{"compound": "trogtalite (CoSe2)", "method": "GGA-PBEsol", "cell volume per atom [Å^3/atom]": 15.7, "measured": "volume 16.76 Å³/atom (diffraction)"}
{"compound": "Zr2Ag", "space_group": "I4/mmm", "method": "HSE06+D3", "cell volume per atom [Å^3/atom]": 20.2, "measured": "volume 21.08 Å³/atom (diffraction)"}
{"compound": "α-Cr2O3", "method": "r2SCAN+U", "cell volume per atom [Å^3/atom]": 9.7, "measured": "volume 9.64 Å³/atom (diffraction)"}
{"compound": "VCl3", "space_group": "R-3", "method": "r²SCAN", "cell volume per atom [Å^3/atom]": 24.5, "measured": "volume 22.62 Å³/atom (diffraction)"}